Simulation summary

| formula | symmetry | theory | result | measured |
|---|---|---|---|---|
| hexagonal Ti3Cr2Ge3 | P6_3/mcm, No. 193 | DFT (r2SCAN) | pressure derivative of the highest zone-centre vibrational frequency 3.96 cm⁻¹ per GPa; −∂ln ω/∂ln V of the highest-frequency phonon at Γ 1.41; pressure derivative of the highest Raman-active phonon frequency 3.71 cm⁻¹ per GPa; γ_min for Γ-point modes with ω > 50 cm⁻¹ -0.47; bulk modulus from hydrostatic compression 116 GPa; highest Γ-point phonon frequency without LO–TO splitting 325 cm^-1 | - |
| Y2Mg17 | R-3m | DFT (r2SCAN) | pressure derivative of the highest zone-centre vibrational frequency 10.99 cm⁻¹ per GPa; −∂ln ω/∂ln V of the highest-frequency phonon at Γ 1.31; pressure derivative of the highest Raman-active phonon frequency 10.17 cm⁻¹ per GPa; γ_min for Γ-point modes with ω > 50 cm⁻¹ 0.46; bulk modulus from hydrostatic compression 41 GPa | - |
| monoclinic Fe2Cr3O12 | P2_1/c, No. 14 | r2SCAN+U | pressure derivative of the highest zone-centre vibrational frequency 0.52 cm⁻¹ per GPa; −∂ln ω/∂ln V of the highest-frequency phonon at Γ 0.01; pressure derivative of the highest Raman-active phonon frequency -0.42 cm⁻¹ per GPa; bulk modulus from hydrostatic compression 26 GPa; highest Γ-point phonon frequency without LO–TO splitting 1044 cm^-1 | - |
| K2SiS4 | P-1 | DFT (r2SCAN) | pressure derivative of the highest zone-centre vibrational frequency 5.58 cm⁻¹ per GPa; −∂ln ω/∂ln V of the highest-frequency phonon at Γ 0.16; pressure derivative of the highest Raman-active phonon frequency 5.58 cm⁻¹ per GPa; γ_min for Γ-point modes with ω > 50 cm⁻¹ 0.08; bulk modulus from hydrostatic compression 18 GPa; highest Γ-point phonon frequency without LO–TO splitting 632 cm^-1 | - |
| orthorhombic nickel monosilicide | Pnma, No. 62 | DFT (r2SCAN) | pressure derivative of the highest zone-centre vibrational frequency 3.33 cm⁻¹ per GPa; −∂ln ω/∂ln V of the highest-frequency phonon at Γ 1.43; pressure derivative of the highest Raman-active phonon frequency 3.33 cm⁻¹ per GPa; γ_min for Γ-point modes with ω > 50 cm⁻¹ 1.07; bulk modulus from hydrostatic compression 177 GPa; highest Γ-point phonon frequency without LO–TO splitting 414 cm^-1 | NiSi (Pnma): highest zone-centre phonon 398 cm⁻¹ (film, Raman scattering at room temperature) |
| tetragonal Pt2TiO6 | P4_2/mnm, No. 136 | r2SCAN+U | pressure derivative of the highest zone-centre vibrational frequency 4.99 cm⁻¹ per GPa; −∂ln ω/∂ln V of the highest-frequency phonon at Γ 1.58; pressure derivative of the highest Raman-active phonon frequency 4.99 cm⁻¹ per GPa; γ_min for Γ-point modes with ω > 50 cm⁻¹ -11.36; bulk modulus from hydrostatic compression 253 GPa; highest Γ-point phonon frequency without LO–TO splitting 799 cm^-1 | - |
| rhombohedral La2Mg14Ga3 | R-3m, No. 166 | DFT (r2SCAN) | pressure derivative of the highest zone-centre vibrational frequency 10.09 cm⁻¹ per GPa; −∂ln ω/∂ln V of the highest-frequency phonon at Γ 1.47; pressure derivative of the highest Raman-active phonon frequency 9.93 cm⁻¹ per GPa; γ_min for Γ-point modes with ω > 50 cm⁻¹ 0.94; bulk modulus from hydrostatic compression 46 GPa | - |
| orthorhombic NiIrSi | Pnma, No. 62 | DFT (r2SCAN) | pressure derivative of the highest zone-centre vibrational frequency 2.63 cm⁻¹ per GPa; −∂ln ω/∂ln V of the highest-frequency phonon at Γ 1.72; pressure derivative of the highest Raman-active phonon frequency 2.58 cm⁻¹ per GPa; γ_min for Γ-point modes with ω > 50 cm⁻¹ 1.69; bulk modulus from hydrostatic compression 269 GPa; highest Γ-point phonon frequency without LO–TO splitting 411 cm^-1 | - |
| cubic CaY2O4 | Fd-3m, No. 227 | DFT (r2SCAN) | pressure derivative of the highest zone-centre vibrational frequency 5.74 cm⁻¹ per GPa; −∂ln ω/∂ln V of the highest-frequency phonon at Γ 1.23; pressure derivative of the highest Raman-active phonon frequency 5.74 cm⁻¹ per GPa; γ_min for Γ-point modes with ω > 50 cm⁻¹ -1.29; bulk modulus from hydrostatic compression 120 GPa; highest Γ-point phonon frequency without LO–TO splitting 560 cm^-1 | - |
| orthorhombic Rh5Ge3 | Pbam, No. 55 | DFT (r2SCAN) | pressure derivative of the highest zone-centre vibrational frequency 3.02 cm⁻¹ per GPa; −∂ln ω/∂ln V of the highest-frequency phonon at Γ 1.80; pressure derivative of the highest Raman-active phonon frequency 1.01 cm⁻¹ per GPa; γ_min for Γ-point modes with ω > 50 cm⁻¹ 0.43; bulk modulus from hydrostatic compression 172 GPa; highest Γ-point phonon frequency without LO–TO splitting 289 cm^-1 | - |
| Ca5Tm10H4O10F16 | P-3m1 | DFT (PBEsol) | pressure derivative of the highest zone-centre vibrational frequency 27.47 cm⁻¹ per GPa; −∂ln ω/∂ln V of the highest-frequency phonon at Γ 2.81; pressure derivative of the highest Raman-active phonon frequency 27.47 cm⁻¹ per GPa; γ_min for Γ-point modes with ω > 50 cm⁻¹ 0.43; bulk modulus from hydrostatic compression 106 GPa; highest Γ-point phonon frequency without LO–TO splitting 1032 cm^-1 | - |
| orthorhombic V4Mo2Si5 | Ibam, No. 72 | DFT (r2SCAN) | pressure derivative of the highest zone-centre vibrational frequency 3.52 cm⁻¹ per GPa; −∂ln ω/∂ln V of the highest-frequency phonon at Γ 1.48; pressure derivative of the highest Raman-active phonon frequency 3.52 cm⁻¹ per GPa; γ_min for Γ-point modes with ω > 50 cm⁻¹ 0.53; bulk modulus from hydrostatic compression 218 GPa; highest Γ-point phonon frequency without LO–TO splitting 518 cm^-1 | - |
| monoclinic La4LuBiV6O24 | C2, No. 5 | DFT (r2SCAN) | pressure derivative of the highest zone-centre vibrational frequency 3.71 cm⁻¹ per GPa; −∂ln ω/∂ln V of the highest-frequency phonon at Γ 0.56; pressure derivative of the highest Raman-active phonon frequency 3.71 cm⁻¹ per GPa; γ_min for Γ-point modes with ω > 50 cm⁻¹ 0.04; bulk modulus from hydrostatic compression 134 GPa; highest Γ-point phonon frequency without LO–TO splitting 883 cm^-1 | - |
| Ru4BeSi2 | Pnma | DFT (r2SCAN) | pressure derivative of the highest zone-centre vibrational frequency 3.60 cm⁻¹ per GPa; −∂ln ω/∂ln V of the highest-frequency phonon at Γ 2.31; pressure derivative of the highest Raman-active phonon frequency 3.70 cm⁻¹ per GPa; γ_min for Γ-point modes with ω > 50 cm⁻¹ 1.27; bulk modulus from hydrostatic compression 264 GPa; highest Γ-point phonon frequency without LO–TO splitting 412 cm^-1 | - |
| tetragonal Nb5BeSi2 | I4/mcm, No. 140 | DFT (r2SCAN) | pressure derivative of the highest zone-centre vibrational frequency 3.24 cm⁻¹ per GPa; −∂ln ω/∂ln V of the highest-frequency phonon at Γ 1.28; pressure derivative of the highest Raman-active phonon frequency 3.24 cm⁻¹ per GPa; γ_min for Γ-point modes with ω > 50 cm⁻¹ 0.57; bulk modulus from hydrostatic compression 187 GPa; highest Γ-point phonon frequency without LO–TO splitting 475 cm^-1 | - |
| Ca3Tm12H4O12F14 | P-3m1 | DFT (r2SCAN) | pressure derivative of the highest zone-centre vibrational frequency 28.55 cm⁻¹ per GPa; −∂ln ω/∂ln V of the highest-frequency phonon at Γ 3.08; pressure derivative of the highest Raman-active phonon frequency 28.55 cm⁻¹ per GPa; γ_min for Γ-point modes with ω > 50 cm⁻¹ 0.46; bulk modulus from hydrostatic compression 112 GPa; highest Γ-point phonon frequency without LO–TO splitting 1043 cm^-1 | - |
| rhombohedral Co3NiSi4 | R3, No. 146 | DFT (r2SCAN) | pressure derivative of the highest zone-centre vibrational frequency 3.12 cm⁻¹ per GPa; −∂ln ω/∂ln V of the highest-frequency phonon at Γ 1.71; pressure derivative of the highest Raman-active phonon frequency 3.12 cm⁻¹ per GPa; γ_min for Γ-point modes with ω > 50 cm⁻¹ 1.33; bulk modulus from hydrostatic compression 238 GPa; highest Γ-point phonon frequency without LO–TO splitting 435 cm^-1 | - |
| tetragonal TiRu4BeSi2 | I4_1/amd, No. 141 | DFT (r2SCAN) | pressure derivative of the highest zone-centre vibrational frequency 3.21 cm⁻¹ per GPa; −∂ln ω/∂ln V of the highest-frequency phonon at Γ 2.05; pressure derivative of the highest Raman-active phonon frequency 2.84 cm⁻¹ per GPa; γ_min for Γ-point modes with ω > 50 cm⁻¹ 1.36; bulk modulus from hydrostatic compression 265 GPa; highest Γ-point phonon frequency without LO–TO splitting 414 cm^-1 | - |
| tetragonal CoNiSi4 | I4_1/amd, No. 141 | DFT (r2SCAN) | pressure derivative of the highest zone-centre vibrational frequency 4.09 cm⁻¹ per GPa; −∂ln ω/∂ln V of the highest-frequency phonon at Γ 1.76; pressure derivative of the highest Raman-active phonon frequency 4.29 cm⁻¹ per GPa; γ_min for Γ-point modes with ω > 50 cm⁻¹ 1.31; bulk modulus from hydrostatic compression 189 GPa; highest Γ-point phonon frequency without LO–TO splitting 438 cm^-1 | - |
| orthorhombic Ir4BeSi2 | Pnma, No. 62 | DFT (PBEsol) | pressure derivative of the highest zone-centre vibrational frequency 2.89 cm⁻¹ per GPa; −∂ln ω/∂ln V of the highest-frequency phonon at Γ 1.73; pressure derivative of the highest Raman-active phonon frequency 3.04 cm⁻¹ per GPa; γ_min for Γ-point modes with ω > 50 cm⁻¹ 1.08; bulk modulus from hydrostatic compression 280 GPa; highest Γ-point phonon frequency without LO–TO splitting 466 cm^-1 | - |
| orthorhombic cobalt monogermanide (CoGe) | Pnma, No. 62 | DFT (r2SCAN) | pressure derivative of the highest zone-centre vibrational frequency 3.19 cm⁻¹ per GPa; −∂ln ω/∂ln V of the highest-frequency phonon at Γ 1.61; pressure derivative of the highest Raman-active phonon frequency 3.19 cm⁻¹ per GPa; γ_min for Γ-point modes with ω > 50 cm⁻¹ 0.51; bulk modulus from hydrostatic compression 151 GPa; highest Γ-point phonon frequency without LO–TO splitting 300 cm^-1 | - |
| orthorhombic nickel germanide | - | DFT (r2SCAN) | pressure derivative of the highest zone-centre vibrational frequency 2.89 cm⁻¹ per GPa; −∂ln ω/∂ln V of the highest-frequency phonon at Γ 1.62; pressure derivative of the highest Raman-active phonon frequency 2.84 cm⁻¹ per GPa; γ_min for Γ-point modes with ω > 50 cm⁻¹ 0.91; bulk modulus from hydrostatic compression 155 GPa; highest Γ-point phonon frequency without LO–TO splitting 278 cm^-1 | - |
| orthorhombic Ru2Rh2BeSi2 | Pnma, No. 62 | DFT (r2SCAN) | pressure derivative of the highest zone-centre vibrational frequency 3.80 cm⁻¹ per GPa; −∂ln ω/∂ln V of the highest-frequency phonon at Γ 2.11; pressure derivative of the highest Raman-active phonon frequency 3.70 cm⁻¹ per GPa; γ_min for Γ-point modes with ω > 50 cm⁻¹ 1.00; bulk modulus from hydrostatic compression 244 GPa; highest Γ-point phonon frequency without LO–TO splitting 441 cm^-1 | - |